DFT results

| crystal | space group | case | functional | remark | result | experiment |
|---|---|---|---|---|---|---|
| B2 ErZn | - | - | CHGNet 0.3.0 (machine-learned potential) | - | cell volume per atom 22.1 Å^3/atom | - |
| C8H8O2Te2 | P-1 | - | r2SCAN+D4 | doubtful: it includes the strain energy of another functional's geometry | heat of formation -0.10 eV/atom | - |
| CsBr | Pm-3m | on the lattice of TlBr | DFT (r2SCAN) | - | m_h* (harmonic average over directions) 0.839 mₑ | - |
| Ni | - | - | DFT-PBEsol | - | cell volume per atom 10.4 Å^3/atom | volume 10.94 Å³/atom (293 K, diffraction) |
| A-La2O3 | - | -1% (11-20) biaxial strain | PBE0@PBE | - | computed min. direct gap 6.526 eV | La2O3 (C-form, Ia-3): optical gap 5.6 eV (film, onset of strong absorption, UV absorption edge) |
| ordered W0.75Mo0.25O3 | I4mm | - | hybrid DFT (HSE06) | - | cell volume per atom 13.9 Å^3/atom | - |
| MgLaNi | C2/m | at 2 GPa | BEEF-vdW | - | cell volume per atom 22.9 Å^3/atom | - |
| Zn6Hg2S6TeSe | Imm2 | -0.8% (001) biaxial strain | PET-OMat-S (machine-learned potential) | - | strain energy E_s 0.651 meV atom⁻¹; average in-plane normal stress (+ tensile, − compressive) -0.560 GPa | - |
| Lu6Se5 | C2/m | keeping the Sc6Se5 lattice | PET-MAD-S 1.6 (machine-learned potential) | - | G_Hill 58.74 GPa; polycrystalline Young's modulus (Hill) 151.3 GPa; Poisson's ratio (Voigt–Reuss–Hill average) 0.287; longitudinal wave velocity of the polycrystalline aggregate 4.365 km s⁻¹; transverse acoustic velocity v_T in polycrystalline form 2.384 km s⁻¹; Debye temperature Θ_D from the average sound velocity 286.4 K | - |
| C2Cl3N | P21/c | at 1.5 GPa | r2SCAN+D3(BJ) | - | calculated density 2.149 g/cm³; mean nearest-neighbour (NN) spacing 1.513 Å; first-shell ⟨d⟩ at the Cl site 1.773 Å | - |
| MnSn2 | I4/mcm | - | PBEsol+DMFT | - | largest lasting magnetic moment of any d shell in the paramagnetic regime 3.025 μ_B; instantaneous d-shell moment (maximum over sites) 3.300 μ_B | - |
| Hf2SnGeO8 | I-4m2 | +1.5% shear strain between [110] and [001] | DFT-PBEsol | - | effective mass of electrons 0.41 mₑ | - |
| PdPbF6 | R-3m | - | N12 | - | effective mass of electrons 0.75 mₑ | - |
| SF6 | Im-3m | at 6 GPa | HSE06+D3 | - | lowest ω_opt(Γ) (< 0 if imaginary) -87.30 1/cm | - |
| Cu3AgAl4O8 | R-3m | - | hybrid DFT (HSE06) | - | bulk modulus B 179 GPa | - |
| SrMg2InGe | I4mm | - | MS-B86bl | doubtful: it includes the strain energy of another functional's geometry | heat of formation -0.40 eV/atom | - |